| compound | space group | case | functional | remark | result | experimental value |
|---|---|---|---|---|---|---|
| Ag1 Cu1 In2 Se2 Te2 | C2 | O_{i} defect | r²SCAN+rVV10, against HSE06's band edges | - | acceptor level above the VBM 0.37 eV; deepest defect energy level (above the VBM or below the CBM, whichever is closer) 0.37 eV | - |
| Cs1 Cu1 S4 Y2 | Cmcm | - | r²SCAN+rVV10 | - | density ρ 4.36 g/cm3; decomposition energy (negative if stable) -16 meV atom⁻¹; cohesive energy (E_coh) 5.16 eV atom⁻¹ | - |
| Au1 Dy2 Zn16 | R3m | (0001) surface plane | RPBE | relaxed again to a volume 8% larger than its try's | energy of carbon adsorption with the revised Perdew–Burke–Ernzerhof (RPBE) functional 2.29 eV | - |
| Ba1 Cu2 Ge1 S4 | P3_121 | - | HSE06 | - | computed minimum direct energy gap 2.48 eV; computed band-gap energy (incl. SOC) 2.41 eV | band gap = 2.47 eV (powder) |
| Bi1 Pd6 Ti1 | P4/mmm | - | r²SCAN+rVV10 | - | bulk modulus B 170 GPa | - |
| In2 Li3 | R-3m | - | r2SCAN | - | density ρ 4.39 g/cm3; decomposition energy (negative if stable) -7 meV atom⁻¹; cohesive energy (E_coh) 2.28 eV atom⁻¹; DOS at the Fermi level 0.20 per eV per atom | - |
| Al2 S2 Se2 Zn1 | C2 | - | r2SCAN | - | DOS effective mass of electrons m_de 0.32 m_e; hole density-of-states effective mass 2.36 m_e; minimum CB to CB+1 separation ΔE_min around the CBM 0.22 eV; electron effective mass in the lightest direction 0.21 m_e; heaviest principal electron mass 0.45 m_e; absolute CBM offset between spin channels 0.00 eV | - |
| Si2 Ti3 | P4/mbm | (111) surface plane | r2SCAN | - | γ_surf 2.26 J m-2 | - |
| Hg4 S3 Se1 | P-43m | - | r2SCAN | - | density ρ 7.55 g/cm3; decomposition energy (negative if stable) 29 meV atom⁻¹; cohesive energy (E_coh) 1.86 eV atom⁻¹; DOS at the Fermi level 0.00 per eV per atom | - |
| Ag1 Cs1 Se4 | P2_12_12_1 | - | HSE06 | - | computed minimum direct energy gap 2.11 eV | band gap = 1.63 eV (optical diffuse reflectance) |
| B1 magnesium sulfide | - | Ag_{Mg} defect | r²SCAN, against HSE06's band edges | - | acceptor level above the VBM 1.34 eV; deepest defect energy level (above the VBM or below the CBM, whichever is closer) 1.34 eV; defect-related photoluminescence (PL) peak energy 1.87 eV; classical barrier for nonradiative carrier capture 1.46 eV | - |
| Ca4 Fe3 Mg1 O8 | P-4 | - | r²SCAN+U | - | net spin moment 0.25 Bohr magnetons per atom | - |
| Ag2 Al1 B1 Se4 | I-4 | - | r2SCAN | - | density ρ 5.42 g/cm3; decomposition energy (negative if stable) 38 meV atom⁻¹; cohesive energy (E_coh) 3.63 eV atom⁻¹ | - |
| Al4 Pd1 Ti3 | P4/mmm | - | r2SCAN | - | bulk modulus B 130 GPa | - |
| Ag1 O6 V2 | P-1 | - | r²SCAN+U | - | bulk modulus B 100 GPa | - |
| Fe1 In31 O32 | I4mm | - | r2SCAN | - | density ρ 5.91 g/cm3; decomposition energy (negative if stable) 19 meV atom⁻¹; cohesive energy (E_coh) 4.18 eV atom⁻¹ | - |
| Al1 C2 Ga1 Hf4 | P-6m2 | - | r2SCAN | - | density ρ 10.58 g/cm3; decomposition energy (negative if stable) 27 meV atom⁻¹; cohesive energy (E_coh) 6.70 eV atom⁻¹; DOS at the Fermi level 0.27 per eV per atom | - |
| Hf4 Li1 N5 | I4/m | (310) surface plane | r²SCAN+rVV10 | - | γ_surf 1.81 J m-2 | - |
| D88 Zr5Si3 | - | - | the RPA on the rivals' mixture (on r²SCAN's orbitals) | - | energy relative to the competing phase assemblage in the random-phase approximation 20 meV atom⁻¹ | - |
| LuCoC2 | Amm2 | - | r²SCAN+rVV10 | - | formation energy per atom -0.40 eV atom⁻¹ | - |
| Ba2 Bi1 In1 O6 | Fm-3m | (100) surface plane | r2SCAN | - | γ_surf 1.05 J m-2 | - |
| Ca2ZrO4 | Pbam | interstitial Ag | the study of a defect (r²SCAN, against HSE06's band edges) | - | ΔE_f of the defect at midgap under optimal growth conditions for its formation 3.54 eV; midgap interstitial formation energy E_form relative to the elemental phase 3.54 eV | - |
| Ag2 Al1 Ga1 O4 | P-3m1 | - | r2SCAN | - | bulk modulus B 167 GPa | - |
| La2NiGa | P21/m | interstitial Cl | r2SCAN | - | single-atom chlorine binding energy in the host 2.00 eV; effective volume of one added chlorine atom 23.6 Å3; ΔM_tot of the cell on adding one Cl atom 0.89 μB | - |